{"compound": "SnGeTe2", "space_group": "Cm, No. 8", "method": "PET-OMat-S (machine-learned potential)", "average volume per atom [Å³ per atom]": 30.8}
{"compound": "Ga3Al2PAs4", "space_group": "Cm", "method": "PBE", "average volume per atom [Å³ per atom]": 23.1}
{"compound": "Al2TaNbO8", "space_group": "Immm", "method": "PBE", "average volume per atom [Å³ per atom]": 10.6}
{"compound": "nisbite (nickel diantimonide)", "method": "LDA", "average volume per atom [Å³ per atom]": 20.3, "expt.": "volume 19.00 Å³/atom (diffraction)"}
{"compound": "YScTa2O8", "space_group": "P1, No. 1", "method": "MACE-MPA-0 (machine-learned potential)", "average volume per atom [Å³ per atom]": 12.2}
{"compound": "PbCdTe2", "space_group": "Pmn21", "method": "PBE", "average volume per atom [Å³ per atom]": 34.8}
{"compound": "rubidium oxide", "space_group": "R-3m, No. 166", "method": "PBE", "average volume per atom [Å³ per atom]": 34.7, "expt.": "Rb2O (Fm-3m): volume 25.52 Å³/atom (diffraction)"}
{"compound": "HfNi4AsP", "space_group": "Cmmm, No. 65", "method": "PET-OMat-S (machine-learned potential)", "average volume per atom [Å³ per atom]": 12.7}
{"compound": "TiVO4", "space_group": "I-4m2, No. 119", "method": "MACE-MPA-0 (machine-learned potential)", "average volume per atom [Å³ per atom]": 11.6}
{"compound": "GdN", "space_group": "Fm-3m", "method": "SevenNet-0 (machine-learned potential)", "average volume per atom [Å³ per atom]": 15.6, "expt.": "volume 15.62 Å³/atom (diffraction)"}
{"compound": "rock-salt manganese(II) oxide", "space_group": "Fm-3m, No. 225", "method": "optB88-vdW", "remark": "not the ground state", "average volume per atom [Å³ per atom]": 10.9, "expt.": "volume 10.97 Å³/atom (diffraction)"}
{"compound": "Sc3GaAlN5", "space_group": "I4mm, No. 107", "method": "r²SCAN", "average volume per atom [Å³ per atom]": 10.6}
{"compound": "Rb8SeS3", "space_group": "Pm-3m, No. 221", "method": "PBE", "average volume per atom [Å³ per atom]": 41.1}
{"compound": "MnP-type nickel germanide", "method": "PBEsol", "average volume per atom [Å³ per atom]": 13.1, "expt.": "volume 13.40 Å³/atom (diffraction)"}
{"compound": "InGaAlAs3", "space_group": "P3m1, No. 156", "method": "PBE+D4", "average volume per atom [Å³ per atom]": 24.8}
{"compound": "KPt2Se3", "space_group": "R-3m, No. 166", "method": "PET-MAD-S 1.6 (machine-learned potential)", "average volume per atom [Å³ per atom]": 25.8}
{"compound": "vacancy-ordered double perovskite rubidium hexabromostannate", "space_group": "Fm-3m, No. 225", "method": "PBE", "average volume per atom [Å³ per atom]": 37.0}
{"compound": "K2PbPCl", "space_group": "Cmmm", "method": "PBE", "remark": "doubtful: the k-mesh, or the interpolation on it, may be too coarse", "average volume per atom [Å³ per atom]": 34.6}
{"compound": "PbTi3", "space_group": "P6_3/mmc, No. 194", "method": "EAM (force field)", "average volume per atom [Å³ per atom]": 22.1}
{"compound": "ZnCd3O4", "space_group": "Pm-3m, No. 221", "method": "r²SCAN", "average volume per atom [Å³ per atom]": 12.3}
{"compound": "MnFe3", "space_group": "R-3m", "method": "PBEsol", "remark": "doubtful", "average volume per atom [Å³ per atom]": 10.0}
{"compound": "SnPb2Ge3", "space_group": "I-4m2", "method": "PET-OMat-S (machine-learned potential)", "average volume per atom [Å³ per atom]": 32.3}
{"compound": "FeNi2", "space_group": "P2/m, No. 10", "method": "PET-OMat-S (machine-learned potential)", "average volume per atom [Å³ per atom]": 11.1}
{"compound": "SnSi3", "space_group": "R3m, No. 160", "method": "PBE", "average volume per atom [Å³ per atom]": 24.0}
{"compound": "sodium tetrafluoroaurate", "space_group": "I4/mcm, No. 140", "method": "PET-MAD-S 1.6 (machine-learned potential)", "average volume per atom [Å³ per atom]": 13.7, "expt.": "volume 13.90 Å³/atom (diffraction)"}
{"compound": "Co3Sn2S2", "space_group": "R-3m", "method": "PET-OMat-S (machine-learned potential)", "average volume per atom [Å³ per atom]": 15.8, "expt.": "volume 15.54 Å³/atom (diffraction)"}
{"compound": "In3Ga3SbP5", "space_group": "P31m, No. 157", "method": "PBEsol", "average volume per atom [Å³ per atom]": 23.9}
{"compound": "lonsdaleite (C)", "space_group": "P63/mmc", "method": "PBEsol", "average volume per atom [Å³ per atom]": 5.6, "expt.": "volume 5.56 Å³/atom (diffraction)"}
{"compound": "CsKSiF6", "space_group": "F-43m", "method": "PBEsol", "average volume per atom [Å³ per atom]": 17.4}
{"compound": "Mg3ZnSe4", "space_group": "Pm-3m, No. 221", "method": "PBE+D3", "average volume per atom [Å³ per atom]": 20.5}
{"compound": "Au2CuSn", "space_group": "P4mm, No. 99", "method": "PBEsol", "average volume per atom [Å³ per atom]": 17.4}
{"compound": "TiGe2O6", "space_group": "C222, No. 21", "method": "PBE", "average volume per atom [Å³ per atom]": 18.1}